{"formula": "MgZn₅O₆", "sg": "P3m1", "case": "(101̄0)-plane biaxial strain: +1.6%", "xc": "DFT (PBE)", "lattice constant c [angstrom]": 16.08, "crystal density [g/cm³]": 4.927, "mean nearest-neighbour distance [angstrom]": 2.009, "min. Mg–1NN distance [angstrom]": 1.990, "maximum first-shell Mg–neighbour separation r_max [angstrom]": 2.013, "strain component in the direction normal to (101̄0) [%]": -1.618}
{"formula": "Sr₂TiRuO₆", "sg": "P4/mmm", "xc": "rVV10", "net spin moment [μB per atom]": 0.1}
{"formula": "vacancy-ordered double perovskite Cs2SnCl6", "sg": "Fm-3m", "xc": "rVV10", "effective mass of electrons [m_0]": 0.48}
{"formula": "ordered Ge₀.₇₅Si₀.₂₅", "sg": "C2/m", "case": "(100)-plane biaxial strain: +1.6%", "xc": "DFT (r2SCAN)", "remark": "without LO-TO splitting", "highest optical phonon frequency at Γ [cm-1]": 438}
{"formula": "CsCl-type RuAl", "experimental value": "volume 13.39 Å³/atom (diffraction)", "xc": "DFT (PBEsol)", "atomic volume [Å³/atom]": 13}
{"formula": "In₄Ga₂P₃As₃", "sg": "Cm", "case": "-2% [001] uniaxial strain", "xc": "DFT (r2SCAN)", "strain energy [meV/atom]": 2.082, "tension-positive uniaxial stress [GPa]": -1.283}
{"formula": "Sb₂S₃", "case": "atomically thin sheet", "xc": "hybrid DFT (HSE06)", "ionization energy [eV]": 6.6}
{"formula": "ordered Mg₀.₇₅Zn₀.₂₅S₀.₇₅Se₀.₂₅", "sg": "Pmm2", "case": "(001)-plane biaxial strain: -2%", "xc": "WC", "effective mass of electrons [m_0]": 0.21}
{"formula": "ordered Ge₀.₂₅Si₀.₇₅", "sg": "P3m1", "xc": "DFT (PBE)", "unit cell dimension a [angstrom]": 3.903, "lattice constant c [angstrom]": 6.446, "crystal density [g/cm³]": 3.063, "mean nearest-neighbour distance [angstrom]": 2.389, "min. Si–1NN distance [angstrom]": 2.382, "maximum first-shell Si–neighbour separation r_max [angstrom]": 2.442}
{"formula": "β-CuPd", "case": "+2% equibiaxial strain in (001), other strain components zero", "xc": "DFT (PBEsol)", "average Fermi velocity [10⁵ m/s]": 3.625, "strain energy [meV/atom]": 11.14, "average in-plane stress (tensile positive) [GPa]": 6.771}
{"formula": "AlTiGeN", "sg": "P6̄m2", "case": "(0001)-plane biaxial strain: -3%", "xc": "DFT (LDA)", "remark": "doubtful: the k-mesh, or the interpolation on it, may be too coarse", "electronic DOS in a window of about ±0.2 eV centered on the Fermi energy [states/eV per atom]": 0.329}
{"formula": "Al₃SbAs₂", "sg": "I4̄m2", "xc": "DFT (PBEsol)", "direction-averaged hole mass m_h (harmonic mean) [m_0]": 0.207, "Voigt–Reuss–Hill shear modulus [GPa]": 34.90, "aggregate Young's modulus Y (VRH) [GPa]": 88.79, "elastic stiffness constant C11 [GPa]": 118.8, "elastic stiffness constant C12 [GPa]": 27.58}